Simulation summary

Compound & Space group & System & Functional & Volume [Å3/atom] & lab value \\
\hline
α-CsPbBr$_3$ & - & - & PBEsol & 41 & volume 40.45 Å³/atom (diffraction) \\
willemite-II Si$_3$N$_4$ & - & P = 1.5 GPa & PET-OMAD-S (machine-learned potential) & 10 & Si3N4 (P63/m) at ambient pressure: volume 10.39 Å³/atom (150 K, diffraction) \\
Co$_7$P$_5$Sb$_2$ & Cmc2$_1$, No. 36 & - & PBE & 13 & - \\
Si3Ge5 & P-43m & - & GFN1-xTB (tight binding) & 23 & - \\